DFT results

* hcp Tl, under an applied pressure of 0.5 GPa: r2SCAN meta-GGA density of states within about 0.2 eV of the Fermi level 0.407 states/eV per atom, mean Fermi velocity 11.50 10⁵ m/s
* rock-salt PbSe: DFT-LDA volume 27.7 Å³ per atom [experiment: volume = 28.45 Å³/atom (120 K, diffraction)]
* rock-salt NaCl (space group Fm-3m): PBEsol+D3 volume 21.8 Å³ per atom [experiment: volume = 22.42 Å³/atom (295 K, diffraction)]
* MgZnO2 (space group P-4m2), +1.6% biaxial strain in the (100) plane, other dimensions held: DFT (PBE) mean electron effective mass 0.25 electron masses
* CaF2-type Al₂Pt: DFT (PBEsol) density 8.069 g/cm³, mean distance to the nearest neighbour 2.553 Å, lattice constant a 5.896 Å, mean distance from the Al site to its 4 nearest neighbours 2.553 Å [experiment: density = 7.963 g/cm³ (X-ray), a = 5.922 Å (cubic)]
* wurtzite HgTe, with the lattice vectors of CdTe: DFT-LDA elastic constant C44 11.53 GPa, Poisson's ratio (Hill average) 0.376, longitudinal speed of sound in a polycrystal 2.913 km/s, transverse speed of sound in a polycrystal 1.297 km/s, elastic Debye temperature 135.6 K [experiment: unstrained HgTe (F-43m): Poisson's ratio = 0.35 (290 K, Hill average from single-crystal stiffnesses), longitudinal speed of sound = 2.76 km/s (298 K), Debye temperature = 147 K]
* NaCl-type CsF: DFT (PBEsol) hole mass (harmonic mean over directions) 1.812 m_e, shear modulus (Hill average) 10.95 GPa, Young's modulus (Hill average) 28.79 GPa, elastic constant C11 50.34 GPa, elastic constant C12 13.74 GPa [experiment: shear modulus = 9.61 GPa (NaCl structure, polycrystal, 298 K, Voigt-Reuss-Hill average of single-crystal constants, from single-crystal elastic constants), Young's modulus = 25.41 GPa (NaCl structure, polycrystal, 298 K, Voigt-Reuss-Hill average of single-crystal constants, from single-crystal elastic constants), C11 = 50.8 GPa (300 K), C12 = 13.8 GPa (NaCl structure, single crystal, 298 K, adiabatic, ultrasonic)]
* MoSiAs (space group P4/nmm): r2SCAN meta-GGA formation energy -0.25 eV per atom
* zinc-blende CdTe (space group F-43m), +3.6% biaxial strain in the (001) plane, other dimensions held: DFT (PBEsol) mean electron effective mass 0.04 electron masses [experiment: unstrained CdTe (zincblende, F-43m): electron mass = 0.11 m_e (300 K)]
* C₂MoSi (space group R3m): PET-MAD-S 1.6 (machine-learned potential) elastic constant C44 81.96 GPa, Poisson's ratio (Hill average) 0.283, longitudinal speed of sound in a polycrystal 8.189 km/s, transverse speed of sound in a polycrystal 4.505 km/s, elastic Debye temperature 662.2 K
* altaite (PbTe), under an applied pressure of 3 GPa: HSE06 hybrid DFT computed smallest direct gap 0.930 eV [experiment: PbTe (rocksalt, Fm-3m) at ambient pressure: smallest direct gap = 0.32 eV (300 K, direct)]
* AuTa (space group P4/mmm): DFT (PBEsol) elastic constant C13 186.8 GPa, elastic constant C33 309.5 GPa, elastic constant C44 131.0 GPa, Poisson's ratio (Hill average) 0.334, longitudinal speed of sound in a polycrystal 4.216 km/s, transverse speed of sound in a polycrystal 2.106 km/s
* Al₄CuTi (space group I4/mmm): DFT (PBEsol) density of states within about 0.2 eV of the Fermi level 0.886 states/eV per atom, shear modulus (Hill average) 44.13 GPa, Young's modulus (Hill average) 112.4 GPa, Drude plasma energy (mean over directions) 4.139 eV, Drude plasma energy (in the basal plane) 3.707 eV, Drude plasma energy (along c) 4.890 eV
* Si₅Sn (space group I4̄m2), (001) plane strained biaxially by -1.5%: r2SCAN meta-GGA energy relative to the unstrained cell 5.044 meV/atom, mean in-plane stress, positive in tension -2.468 GPa
* LaZn₃ (space group Pm3̄m): DFT (PBEsol) density 6.632 g/cm³, mean distance to the nearest neighbour 3.095 Å, lattice constant a 4.378 Å, mean distance from the Zn site to its 12 nearest neighbours 3.095 Å
* cubic NZr, +1% [110] uniaxial strain: DFT (PBEsol) electron-phonon coupling constant λ 0.700, electrons' mean free path at 300 K 5.968 nm [experiment: unstrained NZr (Fm-3m): electron–phonon coupling constant = 0.67]
* AlN₂Sc (space group P4̄m2): DFT (PBEsol) (remark: doubtful) mean lattice thermal conductivity at 300 K 83.47 W/(m K), lattice thermal conductivity across the c axis at 300 K 96.88 W/(m K), lattice thermal conductivity along the c axis at 300 K 56.64 W/(m K), mean lattice thermal conductivity at 300 K with a single isotope of each element 83.53 W/(m K)
* defect chalcopyrite Ga₂Te₄Zn: PBE+D4 computed band gap 1.13 eV [experiment: band gap = 1.35 eV (defect chalcopyrite, 298 K, structure uncertain)]
* Heusler AlRu₂Ti (space group Fm3̄m): PET-OMAD-S (machine-learned potential) (remark: without LO-TO splitting) highest zone-center phonon frequency 329 cm⁻¹
* fcc Au: r2SCAN+rVV10 density of states within about 0.4 eV of the Fermi level 0.288 states/eV per atom
* 3C-CSi (space group F4̄3m), (110) plane strained biaxially by +1.5%: PBEsol on HSE06 bands with spin–orbit coupling electron mobility at 300 K (mean over directions) 1956 cm²/(V s), electron mobility at 300 K (in the strained plane, on average) 2083 cm²/(V s), electron mobility at 300 K (normal to the strained plane) 1702 cm²/(V s), hole mobility at 300 K (mean over directions) 367.8 cm²/(V s), hole mobility at 300 K (in the strained plane, on average) 165.6 cm²/(V s), hole mobility at 300 K (normal to the strained plane) 772.2 cm²/(V s) [experiment: unstrained CSi (3C, F-43m): electron mobility = 1000 cm²/(V s) (300 K, Hall mobility), hole mobility = 40 cm²/(V s) (298 K)]
* LiInO2 (space group I41/amd): HSE06@PBE computed band gap 3.36 eV [experiment: optical gap = 4.0 eV (from a Tauc plot, at an unstated temperature, by diffuse reflectance, on a powder)]
* B2 CuPd, under an applied pressure of 5 GPa: DFT (PBE) (remark: doubtful) density of states within about 0.2 eV of the Fermi level 0.658 states/eV per atom
* NiRuCu2 (space group I4/mmm): MACE-MPA-0 (machine-learned potential) volume 12.3 Å³ per atom
* IrRuTiW (space group P4mm): r2SCAN meta-GGA density of states within about 0.2 eV of the Fermi level 0.878 states/eV per atom, mean Fermi velocity 3.028 10⁵ m/s, Drude plasma energy (mean over directions) 4.432 eV, Drude plasma energy (in the basal plane) 5.156 eV, Drude plasma energy (along c) 2.402 eV, resistivity times mean free path, ρλ (mean over directions) 9.942 10⁻¹⁶ Ω m²
* Pb₃S₄Sc (space group Pm3̄m): DFT-LDA bulk modulus 71 GPa
* MgAgAs-type HfNiSn, ε_biax = +3.6% in the (001) plane, all other strains zero: DFT (PBEsol) mean distance to the nearest neighbour 2.676 Å, shortest distance from Ni to its first shell of neighbours 2.676 Å, longest distance from Ni to its first shell of neighbours 2.676 Å
* O₄SiTi (space group F4̄3m): PET-OMAD-S (machine-learned potential) bulk modulus 112 GPa
* frankdicksonite (BaF₂), under an applied pressure of 2.5 GPa: DFT (PBEsol) (remark: without LO-TO splitting) highest zone-center phonon frequency 261 cm⁻¹ [experiment: BaF2 (fluorite, Fm-3m) at ambient pressure: highest zone-centre phonon = 240.9 cm⁻¹ (single crystal, 300 K, Raman spectroscopy)]
* AlGeHPb (space group P3m1): PET-OMAD-S (machine-learned potential) formation energy 0.14 eV per atom
* rock-salt BrNa (space group Fm3̄m), (110) plane strained biaxially by -0.5%: HSE06 hybrid DFT computed smallest direct gap 5.277 eV [experiment: unstrained BrNa (Fm-3m): band gap = 7.1 eV]
* AlAsInP (space group Pmm2), (001) plane strained biaxially by -1%: r2SCAN+D4 hole mass (harmonic mean over directions) 0.232 m_e, energy relative to the unstrained cell 1.667 meV/atom, mean in-plane stress, positive in tension -1.112 GPa